DFT results

At the PBEsol level, P substituting for C (site 3 of 3) in Hf3Zr2C3N2 (Cm) (1 in 9) shows a substitution energy of 0.84 eV.
According to HSEsol, tetragonal Ni9Ge2As (P4/mmm) (remark: doubtful: the average over energy may be far from the value at the Fermi level itself, and can even change the other way) has an electronic density of states near the Fermi level (within about 0.4 eV) of 0.302 states/eV per atom.
According to AM05, a neutral Y-on-In antisite (next to 6 Pd) in YPtPdIn (P-3m1) (32-atom cell) has an electronic density of states near the Fermi level (within about 0.4 eV) of 0.509 states/eV per atom.
According to N12, a neutral Cu interstitial in In4GaAlN6 (R3) (24-atom cell, from the pure elements) (remark: doubtful: it includes the strain energy of another functional's geometry) has a defect formation enthalpy ΔHf of 3.24 eV.
At the rev-vdW-DF2 level, O3-NaTiS2 shows an electronic density of states near the Fermi level (within about 0.4 eV) of 0.618 states/eV per atom.
According to r2SCAN, neutral antisite Se on the Ti sublattice (Se(Ti)) (site 1 of 3) in trigonal ZrTi3C2Se2 (P3m1) (32-site supercell, all Δμ = 0 relative to the elemental phases) has a defect formation enthalpy ΔHf of 6.04 eV.
According to DD-PBE0, a neutral Th vacancy (6-fold site) in Th3N4 (R-3m) (28-atom cell) (remark: doubtful: the moment doesn't fit the electron count, so bands are partly filled on this k-mesh) has a calculated max. energy gap near EF of 1.706 eV, a calculated HOMO-LUMO gap of 0.000 eV, a net magnetic moment of the simulation cell (spin only) of 1.251 μB and a highest spin moment of any atom of 0.079 μB. Experimentally, undoped Th3N4 (R-3m) has a band gap of 1.7 eV.
According to r2SCAN, the tetragonal Rb2TeCl6(101) surface (I4/m) (17.7 Å thick layer) has an E_vac − E_CBM of 3.43 eV.
According to r2SCAN, the (110) surface of CsInBr3 (Fm-3m) (12.1 Å film) has an E_vac − E_CBM of 4.53 eV.
According to r2SCAN, the (100) surface of TmCo2B2C (I4/mmm) (3.5 Å film) has a total magnetic moment per atom of 0.70 Bohr magnetons per atom.
At the SCAN level, the trigonal Cs2SiH6(11-20) surface (P-3m1) (11.5 Å thick layer) shows an E_vac − E_CBM of 1.53 eV.
At the vdW-DF3-opt1 level, tetragonal Sr3BiS4 (I4/mmm) shows an electronic density of states near the Fermi level (within about 0.4 eV) of 0.172 states/eV per atom.
According to r²SCAN+rVV10, neutral antisite vanadium on the In sublattice in cubic V6MnIn (Pm-3) (cell size N_atoms = 32) has an electronic density of states near the Fermi level (within about 0.4 eV) of 0.922 states/eV per atom.
At the DD-RSH-CAM level, a neutral missing I atom (V(I)) in tetragonal H4NI (P4/nmm) (cell size N_atoms = 48) shows a calculated max. energy gap near EF of 3.552 eV, a calculated HOMO-LUMO gap of 1.422 eV, a net magnetic moment of the simulation cell (spin only) of 0.999 μB and a highest spin moment of any atom of 0.023 μB.
According to optB88-vdW, NbSiSb (P4/nmm) has an electronic density of states near the Fermi level (within about 0.4 eV) of 0.230 states/eV per atom.
At the HSEsol+SOC level, the cubic PtBiS(001) surface (P213) (9.4 Å thick layer) shows an electronic density of states near the Fermi level (within about 0.2 eV) of 0.235 states/eV per atom.
According to HISS, monoclinic ZrTe2 (C2/m) has a calculated bandgap energy of 0.00 eV.
According to LDA, triclinic Cs2Hg3Sn2S8 (P-1) (remark: doubtful: it includes the strain energy of another functional's geometry) has a ΔHf of -0.62 eV atom⁻¹.
According to HSE06, a Pb dopant on a Sn site (Pb(Sn)) in cubic LiScPdSn (F-43m) (1 out of 8) has a calculated max. energy gap near EF of 0.581 eV and a calculated HOMO-LUMO gap of 0.581 eV.
According to PET-MAD-S 1.6 (machine-learned potential), cubic YRuRhSn (F-43m) has a cell volume per atom of 17.8 Å³ per atom.
At the r²SCAN+SOC level, a Te dopant on a Se site (Te(Se)) (6-fold site) in rhombohedral Ba3MgY3Se8 (R-3m) (1 out of 16) shows an electronic density of states near the Fermi level (within about 0.4 eV) of 0.216 states/eV per atom.
According to mTASK, trigonal Mn2GeI6 (P-31m) (remark: not the ground state) has a highest spin moment of any atom of 4.653 μB.
At the HISS level, the rhombohedral YNi4GaAl2(11-20) surface (R-3m) (8.0 Å thick layer) (remark: doubtful: it includes the strain energy of another functional's geometry) shows a surface energy per unit area of 1.72 J m-2.
According to PBEsol+DMFT, a neutral Ni vacancy (site 1 of 2) in LiNi2IO6 (R3) (40-atom cell) has a largest long-lived d-shell local moment in the paramagnetic state of 1.868 μB and a largest instantaneous d-shell magnetic moment of 1.911 μB.
At the PBEsol level, a Zr dopant on a Nb site (Zr(Nb)) (site 3 of 5) in tetragonal Nb14VSn (P4/mmm) (1 out of 28) shows a substitution energy of 0.16 eV.
According to r²SCAN+SOC, the tetragonal Ta2Ru(001) surface (I4/mmm) (4.8 Å thick layer) has an electron work function of 3.75 eV.
At the HSE06 level, cubic MgCd3S4 (P-43m) shows a calculated density of 4.107 g/cm³, an average nearest-neighbor distance of 2.492 Å, a lattice parameter a of 5.829 Å, a mean bond length at the Cd site for 4-fold coordination of 2.546 Å and a mean bond length at the Mg site for 4-fold coordination of 2.460 Å.
At the r²SCAN+D3(BJ) level, the tetragonal CaAg2Zn2(100) surface (I4/mmm) (4.2 Å thick layer) (remark: doubtful) shows an electronic density of states near the Fermi level (within about 0.2 eV) of 0.455 states/eV per atom.
At the EAM (force field) level, the tetragonal Mg4AgCu(100) surface (I422) (16.2 Å thick layer) shows a surface energy per unit area of 0.57 J m-2.
According to PET-MAD-S 1.6 (machine-learned potential), monoclinic Rb2CaBr4 (C2/m) has an arithmetic mean of the Voigt and Reuss shear moduli of 9.99 GPa, a Young's modulus (Voigt–Reuss–Hill average) of 24.91 GPa, a Hill-averaged Poisson ratio of 0.247, a polycrystalline longitudinal sound velocity of 2.898 km s⁻¹, a speed of sound (shear waves, polycrystal) of 1.679 km s⁻¹ and an elastic-constant Debye temperature TD of 168.8 K.
At the r2SCAN level, a N dopant on an O site (N(O)) (site 3 of 4) in monoclinic Be2La2O5 (C2/c) (1 out of 20) shows a net magnetic moment of the simulation cell (spin only) of 1 μB and a highest spin moment of any atom of 0.545 μB.
According to vdW-DF, a Sn dopant on a Ge site (Sn(Ge)) in monoclinic Cs2GeSb2 (C2/c) (1 out of 6) has a calculated max. energy gap near EF of 0.550 eV and a calculated HOMO-LUMO gap of 0.550 eV.